PBEsol predicts that Nb3Rh (space group Fm-3m) has a cell volume per atom of 16.3 Å³/atom. Measurements on Nb3Rh (Pm-3n) find a volume of 16.73 Å³/atom (diffraction). LDA gives La2AsTe (space group P4/mmm) a cell volume per atom of 30.2 Å³/atom. HSE06 gives C11b Cr2Al (+0.8% biaxial strain in the (110) plane) a cell volume per atom of 12.3 Å³/atom. PBE0+SOC predicts that RbNa2AgSO (space group Pmn2_1) has a cell volume per atom of 24.5 Å³/atom. MACE-MPA-0 (machine-learned potential) predicts that KNaCu2Te2 (space group P-3m1) has a cell volume per atom of 27.4 Å³/atom. PBEsol predicts that RaCaPd2O6 (space group P3m1) has a cell volume per atom of 14.8 Å³/atom. optB88-vdW gives rock-salt ScP (space group Fm-3m) a cell volume per atom of 18.7 Å³/atom. Experimentally, ScP (Fm-3m) has a volume of 18.74 Å³/atom (diffraction). PBEsol predicts that Pd3Ni3Ge2Si (space group P-62m) has a cell volume per atom of 12.9 Å³/atom. PET-OMAD-S (machine-learned potential) gives Sr2Ca2Ru4Si3Ge (space group I4mm) a cell volume per atom of 20.8 Å³/atom. AM05 gives ZrRhAuZn (space group I-4m2) a cell volume per atom of 15.9 Å³/atom. BEEF-vdW gives Cs2CaCd2Te4 (space group C2/m) a cell volume per atom of 40.7 Å³/atom. HSE06 gives Nb3Mo3RuRh (space group Pmm2) a cell volume per atom of 15.8 Å³/atom.